First-principles data

Within DFT (PBEsol), TiCoNi₂Al₂ (P3m1, no. 156) (under biaxial strain of +1% in the (0001) plane) is found to have a volume of 12.2 Å³ per atom.

Within PET-OMat-S (machine-learned potential), NiPdSi2 (P21) (at 8 GPa) is found to have a volume of 12.4 Å³ per atom.

Within DFT (PBEsol), InAuS₃ (Cc, no. 9) (under biaxial strain of +0.75% in the (001) plane) is found to have a volume of 23.4 Å³ per atom.

As measured, CoSi2 (Fm-3m) has a formation enthalpy of -100 kJ/mol, or -0.36 eV/atom. Within r2SCAN meta-GGA, fluorite-type CoSi2 (Fm-3m) is found to have a formation energy of -0.41 eV per atom.

As measured, Cs2TeCl6 (Fm-3m) has a volume of 31.69 Å³/atom (diffraction). Within PET-MAD-S 1.6+D3(BJ) (machine-learned potential), vacancy-ordered double perovskite cesium hexachlorotellurate(IV) is found to have a volume of 31.3 Å³ per atom.

InB2P3 (P3m1) was studied in PET-MAD-S 1.6 (machine-learned potential), where its volume equals 16.1 Å³ per atom.

Within DFT (PBEsol), FeNiB₂ (Pmc2₁, no. 26) ([010] axis strained by +1.6%, remaining dimensions unchanged) is found to have a mean distance to the nearest neighbour of 1.965 Å, a shortest distance from B to its first shell of neighbours of 1.840 Å and a longest distance from B to its first shell of neighbours of 2.165 Å.

Within PET-MAD-S 1.6+D3(BJ) (machine-learned potential), LaTeCl (P6₃mc, no. 186) is found to have a shear modulus (Hill average) of 18.32 GPa, a Young's modulus (Hill average) of 48.47 GPa, an elastic constant C11 of 72.08 GPa, an elastic constant C12 of 40.68 GPa, an elastic constant C13 of 29.85 GPa and an elastic constant C33 of 67.29 GPa.

Al2AsSb (R3m) was studied in PET-OMAD-S (machine-learned potential), where its lowest optical phonon at the zone centre (negative if imaginary) equals 59.41 cm⁻¹.

Y3InN4 (C2/m) was studied in SevenNet-l3i5 (machine-learned potential), where its volume equals 14.4 Å³ per atom.

Within DFT-LDA, CaHg5 (F-43m) (remark: doubtful) is found to have a density of states at the Fermi level of 0.597 states/eV per atom.

Within DFT (PBE), Sn₃Ge₄Te₇ (C2/m, no. 12) (remark: doubtful: the gap is so narrow that the bands may be crossed or inverted) is found to have a calculated band gap of 0.14 eV.

Within DFT (PBEsol), A15 vanadium-gallium (remark: doubtful) is found to have a net magnetic moment of 0.15 μB per atom.

GeO (P4/nmm) was studied in DFT-LDA, where its volume equals 13.0 Å³ per atom.

KLiTa₂O₆ (R3m, no. 160) was studied in SevenNet-l3i5 (machine-learned potential) (remark: without LO-TO splitting), where its highest zone-center phonon frequency equals 923 cm⁻¹.

Within SevenNet-l3i5 (machine-learned potential), a nanosheet of CrCl₃ (chromic chloride) (biaxial strain ε_∥ = +1.5%) is found to have an energy relative to the unstrained cell of 2.750 meV/atom and a mean in-plane stress, positive in tension of 0.728 N/m.

WMoN2 (P-6m2) was studied in optB88-vdW (remark: doubtful: it includes the strain energy of another functional's geometry), where its energy relative to the P3m1 order with 6% unlike pairs equals -2.504 meV/atom.

Ca2ZrVO6 (P4/mmm) was studied in DFT (PBEsol), where its spin polarisation near the Fermi level equals 80.42 %.

Within PBE+D3+SOC, ordered AlSe₀.₅S₀.₅ (P6̄m2, no. 187) (-3.6% (0001) biaxial strain, out-of-plane dimension fixed) is found to have a calculated smallest direct gap of 2.361 eV.

SnGe₄SSe₄ (C2/m, no. 12) was studied in rev-vdW-DF2, where its calculated band gap equals 0.00 eV.

Within DFT (PBE), ZrVMn (Imma, no. 74) (+1.5% uniaxial strain parallel to [010]) is found to have a longest distance from Mn to its first shell of neighbours of 2.527 Å and a mean transverse strain of -0.501 %.

Within MACE-MPA-0 (machine-learned potential), BaSrRhO4 (I4mm) is found to have an elastic constant C44 of 38.85 GPa.

Within RPBE, K₂Zn₃P₂Br₂ (Ima2, no. 46) ([001]–[100] shear strain: +4.5%) is found to have a hole mass (harmonic mean over directions) of 1.193 m_e.

Within HSE06@PBE, a sheet of GeI2 is found to have an electron affinity of 3.32 eV.

Within PBE+D3, ordered AlP₀.₈₇₅As₀.₁₂₅ (Cm, no. 8) is found to have a hole mass (harmonic mean over directions) of 0.310 m_e.

Within DFT (PBE), CdMnS2 (P-3m1) (remark: not the ground state) is found to have a net magnetic moment of 1.25 μB per atom.

rock-salt LaSb (Fm-3m) (+2% biaxial strain in the (001) plane, other dimensions held) was studied in DFT (PBE) (remark: doubtful), where its density of states within about 0.2 eV of the Fermi level equals 0.122 states/eV per atom.

A nanosheet of HfS₂ (hafnium(IV) sulfide) (biaxial strain ε_∥ = +3%) was studied in MS2, where its electron affinity equals 4.98 eV.

Within MACE-MPA-0 (machine-learned potential), ZrVN₂ (R3̄m, no. 166) is found to have a lowest optical phonon at the zone centre (negative if imaginary) of 94.63 cm⁻¹.

Within PET-OMat-S (machine-learned potential), Al₃PAs₂ (P3m1, no. 156) is found to have an elastic constant C44 of 36.80 GPa, a Poisson's ratio (Hill average) of 0.257, a Vickers hardness (empirical estimate) of 6.283 GPa, a longitudinal speed of sound in a polycrystal of 6.302 km/s, a transverse speed of sound in a polycrystal of 3.604 km/s and an elastic Debye temperature of 421.6 K.

Within DFT (PBE), a nanosheet of Bi₂InSbTe₆ (biaxial strain ε_∥ = +1.5%) (remark: doubtful) is found to have an electron affinity of 4.90 eV.

Within DFT-LDA, WHfS₄ (P6̄m2, no. 187) (using the WVS₄ cell parameters) is found to have a density of states within about 0.2 eV of the Fermi level of 0.184 states/eV per atom.